DFT results

Compound & Space group & Case & Method & Remark & Result & experimental value \\
\hline
cinnabar-type HgSe & - & B incorporated on the Hg sublattice, B doping level: 16.7% & rVV10 & - & calculated widest DOS gap near the Fermi level E$_{F}$ 0.345 eV; calculated energy gap between occupied and unoccupied states 0.000 eV & undoped HgSe (F-43m): band gap 0.0 eV (zero-gap material) \\
FrYPo$_{2}$ & P6$_{3}$/mmc & - & DFT (PBEsol) & - & calculated widest DOS gap near the Fermi level E$_{F}$ 0.971 eV; calculated energy gap between occupied and unoccupied states 0.971 eV & - \\
In2GaAlAs4 & P-4m2 & neutral In vacancy, 32-atom cell & hybrid DFT (HSE06) & doubtful: the run may have ended in a false, metastable or unconverged electronic or spin state & calculated widest DOS gap near the Fermi level E$_{F}$ 0.756 eV & - \\
Ba$_{2}$BiNbO$_{6}$ & C2/c & Ca incorporated on the Ba sublattice (site 2 of 2), 1 in every 8 substituted & HISS & - & calculated widest DOS gap near the Fermi level E$_{F}$ 4.539 eV; calculated energy gap between occupied and unoccupied states 4.539 eV & Ba2BiNbO6 (double perovskite, R-3): band gap 2.8 eV (film, 300 K, UV-vis-NIR absorption) \\
chalcopyrite CuGaTe2 & I-42d & Sn substituting for Cu, 1 in 8 & DFT (r2SCAN) & - & calculated widest DOS gap near the Fermi level E$_{F}$ 0.358 eV; calculated energy gap between occupied and unoccupied states 0.000 eV & undoped CuGaTe2 (chalcopyrite, I-42d): band gap 1.23 eV \\
Li2O & Fm-3m & Re substituting for Li, 2.5% Re & PBEsol0 & - & calculated widest DOS gap near the Fermi level E$_{F}$ 2.583 eV; calculated energy gap between occupied and unoccupied states 2.583 eV; M$_{tot}$ per cell 2 μ_B; largest local magnetic moment (spin contribution) 0.981 μ_B & undoped Li2O (Fm-3m): optical gap 6.6 eV (optical absorption) \\
In2Ga2P3As & P1 & neutral Ga vacancy (site 4 of 4), 32-atom cell & hybrid DFT (HSE06) & doubtful: the moment doesn't fit the electron count, so bands are partly filled on this k-mesh & calculated widest DOS gap near the Fermi level E$_{F}$ 0.326 eV; calculated energy gap between occupied and unoccupied states 0.000 eV; M$_{tot}$ per cell 1.5 μ_B; largest local magnetic moment (spin contribution) 0.424 μ_B & - \\
B-V$_{2}$O$_{5}$ & - & Hf incorporated on the vanadium sublattice, Hf doping level: 25% & evGW@r²SCAN & doubtful & calculated widest DOS gap near the Fermi level E$_{F}$ 2.204 eV & undoped V2O5 (Pmmn): band gap 2.23 eV \\